Calculated properties

According to HSE06, Sr2Ca2Bi2O (space group I4/mmm) has a theoretical minimum direct band gap of 1.49 eV.
At the r2SCAN level, a (0001)-oriented surface of Zr4SiC2 (space group P6_3/mmc, no. 194) shows a work function Φ of 4.49 eV.
According to r2SCAN, V2SiC (space group P63/mmc) has a v_F (rms) of 3.30 10⁵ m/s, a plasma energy along the a direction of 3.56 eV, a plasma frequency along the b axis of 3.56 eV and a plasma frequency along the c axis of 3.34 eV.
At the r2SCAN level, Ho3P2S (space group Immm, no. 71) shows a mean atomic volume of 21.7 A^3/atom.
According to r2SCAN, Fe5GaGe2 (space group I4/mmm, no. 139) has a largest local moment of 2.80 μ_B, a μ_0M_s of 1.52 T, an absolute value of the spin polarization at E_F of 40 % and a FM stabilisation energy against the most favourable competing order of 64 meV per magnetic atom.
At the PBEsol level, the (110) surface of Ta2Ru (space group I4/mmm) shows a specific surface energy of 2.79 J/m².
At the r2SCAN level, Ba3ZnNb2O9 (space group P-3m1, no. 164) shows an electronic dielectric permittivity ε_el (r2SCAN meta-GGA) of 4.73.
At the r2SCAN level, Na5Ca2 (space group R-3m, no. 166) shows a smallest principal plasma frequency of 4.16 eV, a largest principal plasma frequency of 4.77 eV, a plasma energy along the a direction of 4.16 eV, a plasma frequency along the b axis of 4.16 eV, a plasma frequency along the c axis of 4.77 eV and a v_F (rms) of 7.14 10⁵ m/s.
According to r2SCAN, a (101)-oriented surface of NaCu2PSe4 (space group I-42m, no. 121) has a specific surface energy of 0.23 J/m².
According to r2SCAN, NaAg3O4 (space group P2/m, no. 10) has a formation energy from the elements of -0.45 eV/atom.
According to strained cells' stresses (r²SCAN+rVV10), ordered In0.5Al0.5Sb (space group I-42d, no. 122) has a longitudinal elastic constant supplied to AMSET of 88 GPa.
According to r2SCAN, Mg3BN3 (space group P63cm) has a mean atomic volume of 12.4 A^3/atom. Measurements on Mg3BN3 (P63/mmc) find a volume of 12.46 Å³/atom (diffraction).